DFT results

When monoclinic AgLiP$_2$Se$_6$ (C2, No. 5) is calculated with PBEsol, the V/N is 22.5 Å^3/atom.

We ran PBEsol on spinel ZnIn2O4 (Fd-3m) and found that its V/N is 12.7 Å^3/atom.

We ran SevenNet-l3i5 (machine-learned potential) on TaNbSe5 (Amm2) and found that its V/N is 29.3 Å^3/atom.

We ran PET-MAD-S 1.6 (machine-learned potential) on monoclinic Cd$_2$GeHfLi$_4$S$_8$ (Pm, No. 6) (pressurized to 0.5 GPa) and found that its V/N is 21.8 Å^3/atom.

We ran SevenNet-0 (machine-learned potential) on hexagonal I$_2$Li$_2$NbP$_2$Ta (P$\bar{6}$m2, No. 187) and found that its V/N is 19.8 Å^3/atom.

When monoclinic CoNiPt$_2$Si$_4$ (Pm, No. 6) (+1% isotropic strain within the (001) plane) is calculated with PBEsol, the V/N is 13.4 Å^3/atom.

Experimentally, Al2Cu (I4/mcm) has a volume of 14.96 Å³/atom (diffraction). We ran PBE on tetragonal Al$_2$Cu (I4/mmm, No. 139) and found that its V/N is 14.7 Å^3/atom.

We ran LDA on monoclinic Al$_2$GaInO$_6$ (Cm, No. 8) (+1.5% [001] uniaxial strain) and found that its V/N is 10.1 Å^3/atom.

As measured, unstrained NaO2Sc (R-3m) has a volume of 11.77 Å³/atom (diffraction). When O3-NaO$_2$Sc (+1.5% isotropic strain within the (0001) plane) is calculated with PBEsol, the V/N is 11.9 Å^3/atom.

We ran PET-OMat-S (machine-learned potential) on rhombohedral As$_2$MgMn (R3m, No. 160) and found that its V/N is 24.0 Å^3/atom.

We ran PBEsol on rhombohedral AlInN$_2$ (R3m, No. 160) (+2% isotropic strain within the (0001) plane) and found that its V/N is 13.3 Å^3/atom.

We ran PET-MAD-S 1.6 (machine-learned potential) on hexagonal dinickel germanide (Ni$_2$Ge) (P6$_3$/mmc, No. 194) (pressurized to 10 GPa) and found that its V/N is 10.9 Å^3/atom.

When tetragonal As$_3$In$_4$P (I$\bar{4}$2m, No. 121) is calculated with LDA, the V/N is 26.6 Å^3/atom.

We ran PET-OMAD-S (machine-learned potential) on Pb2ZrHfO6 (P4/mmm) and found that its V/N is 14.0 Å^3/atom.

When In2AlAs2Sb (Imm2) is calculated with PET-OMAD-S (machine-learned potential), the V/N is 28.4 Å^3/atom.

When NiAl (Pm-3m) at ambient pressure is measured, the volume is 11.96 Å³/atom (diffraction). When B2 nickel monoaluminide (Pm$\bar{3}$m, No. 221) (pressurized to 4.5 GPa) is calculated with r2SCAN, the V/N is 11.5 Å^3/atom.